trigonal TiSiO4 [P321, no. 150] / PBE / E_f -2.82 eV per atom
HfZrGe2O8 [Pmmm], +2% biaxial strain in the (001) plane, other dimensions held / PBE / average distance from each atom to its closest neighbor 2.020 Å / distance from hafnium to the closest atom in its first coordination shell 2.049 Å / longest Hf–neighbour distance in the first coordination sphere 2.112 Å
Cs2AuMnCl6 [P-3m1], at 4 GPa / PBEsol / net magnetic moment μ 0.42 μB per atom
rhombohedral Pd4Ni3 [R-3m, no. 166] / PBEsol / D(E) averaged from about 0.2 eV below to about 0.2 eV above EF 1.622 states/eV per atom / spin polarisation of the electronic states near the Fermi level -67.78 % / maximum local spin moment 0.908 μB
trigonal CdZn2Se3 [P3m1, no. 156], +0.5% strain applied along the [11-20] axis / r2SCAN / hole effective mass mh* harmonically averaged over directions 0.366 m_0 / strain energy 0.115 meV per atom / uniaxial tensile stress (negative in compression) 0.305 GPa
VO2(B) [C2/m] / PBEsol / volume 11.1 Å^3/atom [measured: volume 11.42 Å³/atom (diffraction)]
tetragonal InGa2As3 [I-4m2, no. 119] / PBEsol (remark: without LO-TO splitting) / ω_max(Γ) 250 1/cm
Ti2VTa2C5 [R-3m] / PBEsol (remark: without LO-TO splitting) / ω_max(Γ) 708 1/cm
rhombohedral Li2NbPO6 [R3, no. 146] / mBJ / computed lowest direct bandgap 4.463 eV
AlB2-type TaB2 [P6/mmm] / PBEsol / crystal density 12.39 g cm⁻³ / average distance from each atom to its closest neighbor 1.997 Å / length of lattice vector a 3.087 Å / c lattice constant 3.290 Å / mean bond length between the Ta site and its 12 nearest neighbours 2.425 Å [measured: density 12.6 g/cm³ (AlB2 type, X-ray), a = 3.078, c = 3.265 Å (AlB2 type)]
tetragonal TaNiGe [P4/nmm, no. 129] / PBE / D(E) averaged from about 0.2 eV below to about 0.2 eV above EF 0.794 states/eV per atom
monoclinic ordered Ta0.5Nb0.5C [C2/m, no. 12], C2/m configuration / r2SCAN+SOC (remark: doubtful: it includes the strain energy of another functional's geometry) / E_f -0.71 eV per atom
Nb2W2Mo [C2/m], -3% biaxial strain in the (001) plane / LDA / length of lattice vector a 12.67 Å / b-axis length 4.353 Å / c lattice constant 2.858 Å / crystal density 13.81 g cm⁻³ / average distance from each atom to its closest neighbor 2.637 Å / distance from molybdenum to the closest atom in its first coordination shell 2.651 Å
cubic C [Fd-3m, no. 227], under biaxial strain of +1.5% in the (111) plane, other dimensions fixed / AIREBO (force field) / strain energy 10.62 meV per atom / ⟨σ∥⟩ (tension positive) 19.37 GPa
hexagonal CdS [P-6m2, no. 187] / LDA / D(E) averaged from about 0.4 eV below to about 0.4 eV above EF 0.232 states/eV per atom / energy difference ΔE with respect to the zincblende phase 293.0 meV per atom
TiNbO4 [Cmmm], +3% uniaxial strain along [001] / PBEsol / D(E) averaged from about 0.2 eV below to about 0.2 eV above EF 0.653 states/eV per atom
tetragonal NiCu2Zn [P4/mmm, no. 123], at a pressure of 4.5 GPa / PBE / D(E) averaged from about 0.2 eV below to about 0.2 eV above EF 0.272 states/eV per atom / mean magnitude of the group velocity on the Fermi surface 6.452 10⁵ m/s
Zn3In2Si3N8 [Pm], -1.5% uniaxial strain along [100], other dimensions held / LDA / electron effective mass 0.26 m_0
trigonal SrGaAl2Si [P-3m1, no. 164] / PET-MAD-S 1.6 (machine-learned potential) / E_f -0.28 eV per atom
A-type Y2O3 [P-3m1], +3% biaxial strain in the (11-20) plane / PBEsol (remark: without LO-TO splitting) / ω_max(Γ) 497 1/cm [measured: unstrained Y2O3 (Ia-3): highest zone-centre phonon 592 cm⁻¹ (powder, Raman)]
tetragonal TiVO4 [I-4m2, no. 119], -3.6% strain applied along the [001] axis / LDA / maximum local spin moment 0.973 μB
RbKPtI6 [F-43m] / PBEsol / G_VRH 5.68 GPa / Young's modulus (Voigt–Reuss–Hill average) 14.92 GPa / C11 18.06 GPa / C12 10.98 GPa / C44 7.79 GPa
orthorhombic KCuZrS3 [Cmcm, no. 63], under biaxial strain of +2% in the (100) plane, other dimensions fixed / PBE (remark: doubtful) / hole effective mass mh* harmonically averaged over directions 0.559 m_0
rhombohedral V2N [R-3m, no. 166] / GFN1-xTB (tight binding) / volume 10.1 Å^3/atom
cubic CuCr2O4 [Fd-3m, no. 227], (111) in-plane biaxial strain of -0.75% / PBE (remark: doubtful) / D(E) averaged from about 0.4 eV below to about 0.4 eV above EF 0.512 states/eV per atom / spin polarisation of the electronic states near the Fermi level 98.74 %
MgCd2Zn2O5 [R3m] / MACE-MPA-0 (machine-learned potential) / E_f -1.59 eV per atom
orthorhombic CoPtPdNi [Pmmm, no. 47] / PBEsol (remark: doubtful: it includes the strain energy of another functional's geometry) / E_f 0.01 eV per atom
rhombohedral SbI3 [R-3], -0.5% biaxial strain in the (0001) plane / PET-OMat-S+D3(BJ) (machine-learned potential) / volume 40.1 Å^3/atom [measured: unstrained SbI3 (R-3): volume 42.20 Å³/atom (diffraction)]
orthorhombic CoPtAl2 [Pmc21, no. 26] / PBE (remark: doubtful: it includes the strain energy of another functional's geometry) / E_f -0.59 eV per atom
fcc Ir [Fm-3m, no. 225], at a pressure of 5 GPa / r2SCAN / volume 14.1 Å^3/atom [measured: Ir (Fm-3m) at ambient pressure: volume 14.15 Å³/atom (diffraction)]
rhombohedral TiIrSi4 [R-3m, no. 166], lattice parameters set to TiNiSi4 values / LDA / D(E) averaged from about 0.2 eV below to about 0.2 eV above EF 0.344 states/eV per atom
tetragonal ordered Hf0.25Zr0.75O2 [P-4m2, no. 115], +6.75% shear deformation between [001] and [110] / PBE0@PBE / computed lowest direct bandgap 6.942 eV